DFT results

When Ba6Gd2Te3O18 in I4/mmm is calculated with DFT (r2SCAN), the mean atomic volume is 15.6 A^3/atom.

When Sc4Rh3Ir in P4/mmm is calculated with DFT (r2SCAN), the mean atomic volume is 16.5 A^3/atom.

Experimentally, CuFeSe2 (P-42c) has a volume of 21.12 Å³/atom (diffraction). We ran DFT (r2SCAN) on CuFeSe2 in I-42d and found that its mean atomic volume is 21.1 A^3/atom.

When Ni11GaGe6O24 in P-3m1 is calculated with DFT (r2SCAN), the mean atomic volume is 10.0 A^3/atom.

When Zn2SiS2 in Imm2 is calculated with DFT (r2SCAN), the mean atomic volume is 19.7 A^3/atom.

When antimony pentaselenide in Ama2 is calculated with r2SCAN+rVV10, the mean atomic volume is 30.4 A^3/atom.

We ran rev-vdW-DF2 on Sb2Te in C2/m and found that its mean atomic volume is 32.1 A^3/atom.

When HgSiSb2 in I-42d is calculated with DFT (r2SCAN), the mean atomic volume is 30.3 A^3/atom.

When Gd2NpO6 in Immm is calculated with r2SCAN+U, the mean atomic volume is 12.9 A^3/atom.

When YFe3CoSb12 in R-3 is calculated with DFT (r2SCAN), the mean atomic volume is 22.2 A^3/atom.

We ran DFT (r2SCAN) on Ti5In3 in P63/mcm and found that its mean atomic volume is 19.3 A^3/atom.

We ran DFT (r2SCAN) on MoPt2-type WPt2 and found that its mean atomic volume is 15.2 A^3/atom.

We ran r2SCANh on Sm4Si2O7Se3 in I41/amd and found that its mean atomic volume is 16.0 A^3/atom.

When Zn3NiO4 in Cmc21 is calculated with r2SCAN+U, the mean atomic volume is 11.8 A^3/atom.

When Mg2Cd8Sb3As17 in C2 is calculated with r2SCAN+rVV10, the mean atomic volume is 25.6 A^3/atom.

When TiW in Cmmm is calculated with DFT (r2SCAN), the mean atomic volume is 16.1 A^3/atom.